Calculated properties

Within r2SCAN+rVV10, Ca4Fe4P4C3N (space group I4mm, #107) is found to have a density of states within about 0.4 eV of the Fermi level of 0.332 states/eV per atom, a spin polarisation near the Fermi level of -13.04 %, a largest spin moment on one atom of 1.912 μB and an energy of mixing from CaFePN and CaFePC in the P4/nmm structure of -9.003 meV/atom. Within hybrid DFT (HSE06), YFe4Ge2 (space group P42/mnm, #136) is found to have a net magnetic moment of 1.5 μB/atom. Within hybrid DFT (HSE06), neutral boron on the phosphorus site (site 1 of 7) in Ga4Al2BP7 (space group R3m, #160) (56-atom cell, μi = μi(pure element)) (remark: doubtful) is found to have a formation energy of 3.3 eV. A tungsten-for-scandium substitution in YSc2Pt9 (space group P4/mmm, #123) (sublattice concentration 1/4) was studied in DFT (r2SCAN), where its density of states within about 0.4 eV of the Fermi level equals 0.475 states/eV per atom. RbLi2BiCl6 (space group R-3, #148) was studied in DFT (PBEsol), where its lowest optical phonon at the zone centre (negative if imaginary) equals 45.09 cm⁻¹. An aluminum-for-magnesium substitution (next to 3 In, 3 Ir, 4 Mg and 1 Ni) in Mg4IrNiIn2 (space group P-6m2, #187) (25% Al doping) was studied in vdW-DF3-opt2, where its density of states within about 0.4 eV of the Fermi level equals 0.387 states/eV per atom. Within DFT (r2SCAN), Fe8In (space group C2/m, #12) is found to have a volume of 13 Å³/atom. InAl7P4As4 (space group Pm, #6) was studied in BLYP, where its computed widest gap near the Fermi level equals 1.720 eV and its computed gap between filled and empty levels equals 1.720 eV. Within DFT-LDA, La2PtCu3Al4 (space group P-4m2, #115) is found to have a density of states within about 0.4 eV of the Fermi level of 0.667 states/eV per atom. Within WC, the (010) surface of SiC (space group Cm) (4.4 Å film) (remark: doubtful: it includes the strain energy of another functional's geometry) is found to have a surface energy of 1.3 J/m2. In experiments on SiC (hexagonal, P63mc), the mean surface energy is 3 J/m². Mn2ZnGa9 (space group P1) (far pair) was studied in CHGNet 0.3.0 (machine-learned potential), where its interaction energy of the pair (negative for attraction) equals -0.047 eV. Sn4Ge6SiC (space group Cm, #8) was studied in optB86b-vdW, where its density of states within about 0.4 eV of the Fermi level equals 0.137 states/eV per atom. The (010) face of Ca2MnBiO6 (space group C2/m, #12) (5.6 Å thick film) was studied in hybrid DFT (HSE06) (remark: not the ground state), where its ionization energy equals 6.3 eV. Within DFT (PBEsol), WRu2 (space group I41/amd, #141) is found to have a bulk modulus of 334 GPa. Fe substituting for Ni (site 1 of 2) in CoPt3Ni2Si6 (space group P4mm) (1 in 8) was studied in DFT (r2SCAN), where its density of states within about 0.4 eV of the Fermi level equals 0.272 states/eV per atom. Within DFT (r2SCAN), the (11-20) face of RuCoNi2 (space group P-6m2, #187) (7.6 Å thick film) is found to have a density of states within about 0.2 eV of the Fermi level of 1.101 states/eV per atom, a spin polarisation near the Fermi level of -42.97 % and a largest spin moment on one atom of 2.177 μB. Within DD-RSH-CAM, a lutetium-for-tin substitution in α-PbO2-type tin dioxide (space group Pbcn, #60) (25% Lu doping) is found to have a computed widest gap near the Fermi level of 2.148 eV, a computed gap between filled and empty levels of 2.039 eV, a net spin moment of the cell of 1 μB and a largest spin moment on one atom of 0.513 μB. Experimentally, SnO2 (Pbcn) has a band gap of 3.74 eV (film, optical transmission). The (110) face of CoPt2Ni (space group Pmm2, #25) (8.6 Å thick film) was studied in DFT (r2SCAN), where its mean distance to the nearest neighbour equals 2.545 Å, its distance between the film's outermost nuclei equals 6.577 Å and its shortest distance between two atoms equals 2.529 Å. Within hybrid DFT (HSE06), a magnesium-for-germanium substitution (site 2 of 3) in IrGe4 (space group P3121, #152) (sublattice concentration 1/24) is found to have a substitution energy of 0.3 eV. WMoS2Te2 (space group P2/m) was studied in SCAN+rVV10, where its computed smallest direct gap equals 1.310 eV. Within BEEF-vdW, the (010) surface of KRuO3 (space group P21/c) (8.2 Å film) (remark: doubtful) is found to have an electron affinity of 3.8 eV. The (010) face of Ir5Rh4 (space group Immm, #71) (8.1 Å thick film) was studied in DFT (r2SCAN), where its surface energy equals 3.0 J/m2. The (110) face of YZn2Ge2 (space group Cmcm, #63) (7.8 Å thick film) was studied in rev-vdW-DF2 (remark: doubtful: it includes the strain energy of another functional's geometry), where its surface energy equals 1.2 J/m2. The (001) face of IrSiTe (space group P21/c, #14) (11.6 Å thick film) was studied in DFT (PBEsol), where its surface energy equals 1.3 J/m2.